Calculated properties

DFT-PBEsol predicts that TiSiO₄ [P6₃mc, No. 186] (biaxially strained by -0.5% in the (0001) plane) has a lattice constant a of 5.581 Å, a lattice constant c of 9.199 Å, a density of 1.873 g/cm³, a mean distance to the nearest neighbour of 1.659 Å, a shortest distance from O to its first shell of neighbours of 1.632 Å and a longest distance from O to its first shell of neighbours of 1.802 Å. DFT (r2SCAN) gives IrPtSi2 [Pmn21] a longest distance from Pt to its first shell of neighbours of 3.008 Å. SevenNet-l3i5 (machine-learned potential) predicts that CsPbICl₂ [P4/mmm, No. 123] has a volume of 42.1 Å³ per atom. HSE06@PBE gives tetragonal K₂SnCl₆ [P4/mnc, No. 128] a computed band gap of 4.07 eV. PET-OMat-S (machine-learned potential) gives LaY [R3̄m, No. 166] a formation energy of 0.01 eV per atom. PBE+D3(BJ) predicts that CuHgS₂ [P6̄m2, No. 187] has a formation energy of 0.02 eV per atom. DFT-PBE predicts that a 2D sheet of CrCl₃ has a largest spin moment on one atom of 3.136 μB. DFT (r2SCAN) gives Fe₄Ta₂O₉ [P3̄c1, No. 165] (biaxially strained by +1.5% in the (0001) plane) a density of states within about 0.4 eV of the Fermi level of 0.405 states/eV per atom, a spin polarisation near the Fermi level of -100 % and a largest spin moment on one atom of 3.686 μB. DFT-PBEsol gives a sheet of Ga4Se3S (remark: doubtful) a hole mass (harmonic mean over directions) of 3.148 m_e. PBE+D3(BJ) gives WVS₂Se₂ [P6̄m2, No. 187] a density of 6.920 g/cm³, a mean distance to the nearest neighbour of 2.440 Å, a lattice constant a of 3.207 Å, a lattice constant c of 12.31 Å and a mean distance from the V site to its 6 nearest neighbours of 2.461 Å. DFT-PBEsol gives ordered Ge₀.₂₅Si₀.₇₅ [Pmn2₁, No. 31] (biaxially strained by +3% in the (010) plane) (remark: without LO-TO splitting) a highest zone-center phonon of 472 cm⁻¹. In the lab, Ge0.25Si0.75 (diamond-type random alloy, Fd-3m) shows a highest zone-centre phonon of 502 cm⁻¹ (film, 300 K, Raman scattering). DFT-PBEsol predicts that CaCu5-type LaNi₅ [P6/mmm, No. 191] (biaxially strained by +1% in the (0001) plane) has a strain normal to the (0001) plane of -0.749 %. DFT-PBE gives InGa₃Al₂N₆ [P4̄m2, No. 115] (+3% biaxial strain parallel to (001), zero out-of-plane strain) a lowest optical phonon at the zone centre (negative if imaginary) of 94.08 cm⁻¹. rev-vdW-DF2 predicts that SbBN2 [R3m] has a formation energy of 0.27 eV per atom. DFT-PBE gives SrLi [Pm3̄m, No. 221] a density of states within about 0.2 eV of the Fermi level of 0.999 states/eV per atom and a mean Fermi velocity of 5.052 10⁵ m/s. DFT-PBEsol predicts that MnFePtNi [P4mm, No. 99] (-2.4% biaxial strain parallel to (110), zero out-of-plane strain) has a mean distance to the nearest neighbour of 2.465 Å, a shortest distance from Ni to its first shell of neighbours of 2.415 Å and a longest distance from Ni to its first shell of neighbours of 2.653 Å. revPBE gives Sr₂HfTiO₆ [Amm2, No. 38] (-3% biaxial strain parallel to (001), zero out-of-plane strain) (remark: doubtful) a hole mass (harmonic mean over directions) of 1.278 m_e. HSE06@PBE predicts that NaBiO₂ [C2/c, No. 15] (under uniaxial strain of +1.5% in the [001] direction, other dimensions fixed) has a computed smallest direct gap of 1.957 eV. DFT-PBEsol predicts that AgAuO [Cmme] has a lowest optical phonon at the zone centre (negative if imaginary) of 20.64 cm⁻¹. PET-OMat-S (machine-learned potential) predicts that YGaN₂ [P4/mmm, No. 123] (remark: without LO-TO splitting) has a highest zone-center phonon of 530 cm⁻¹. DFT-PBE predicts that PtPdNi2Si4 [Pm] has a formation energy of -0.55 eV per atom. PBE+D3(BJ) predicts that BiLuO₃ [P3m1, No. 156] has an electron effective mass of 0.41 electron masses. DFT (r2SCAN) gives LiMgPtSn [F-43m] a density of states within about 0.2 eV of the Fermi level of 0.260 states/eV per atom, a mean Fermi velocity of 10.13 10⁵ m/s, a shear modulus (Hill average) of 45.72 GPa, a Young's modulus (Hill average) of 118.4 GPa, an elastic constant C11 of 124.6 GPa and an elastic constant C12 of 82.16 GPa. DFT-PBEsol gives Re₃Cr₃Pt₂ [Amm2, No. 38] a density of 16.92 g/cm³, a mean distance to the nearest neighbour of 2.534 Å, a lattice constant a of 4.256 Å, a lattice constant b of 5.435 Å, a lattice constant c of 9.376 Å and a mean distance from the Cr site to its 12 nearest neighbours of 2.661 Å.